Simulation summary

KCuI3 in C2/m by r²SCAN → cell volume per atom 37.1 A^3/atom
Rb2NaAlAs2 (rubidium sodium aluminum arsenide) in Ibam by GGA-PBE → theoretical density 3.42 g/cc, decomposition energy (negative if stable) -58 meV per atom, atomization energy per atom 2.56 eV per atom
Sc2IrAuSb2 (scandium iridium gold antimonide) in I-42d by GGA-PBE → magnetization M 0.00 Bohr magnetons per atom
TlPd2Se3 in P-3m1 by optB86b-vdW → formation energy per atom -0.38 eV per atom
monoclinic FeNbO4 in P2/c by r2SCAN+rVV10 → theoretical density 5.46 g/cc, atomization energy per atom 6.29 eV per atom
CsFePdF6 (cesium iron palladium fluoride) in Imma by r2SCAN+rVV10 → calculated bandgap energy 0.92 eV
LiCN in P6_3mc by HSE → cell volume per atom 14.4 A^3/atom [experimental value: LiCN (Pnma): volume = 17.69 Å³/atom (diffraction)]
K2MnTe2 (potassium manganese telluride) in Ibam by GGA-PBE → cell volume per atom 36.7 A^3/atom [experimental value: volume = 36.25 Å³/atom (diffraction)]
MoSi2O5(AsO4) in Ccc2 by HSE → calculated minimum direct band gap 3.02 eV, theoretical density 3.45 g/cc
LiCaC2N in C2/m by r²SCAN → theoretical density 2.26 g/cc, atomization energy per atom 5.26 eV per atom
KCoAu3(CN)6 in C2 by r²SCAN → cell volume per atom 17.9 A^3/atom [experimental value: KCoAu3(CN)6 (P312): volume = 18.54 Å³/atom (diffraction)]
Hf-Zr-Ru-Sn compound Hf3Zr2RuSn3 in P6_3/mcm by r²SCAN → formation energy per atom -0.52 eV per atom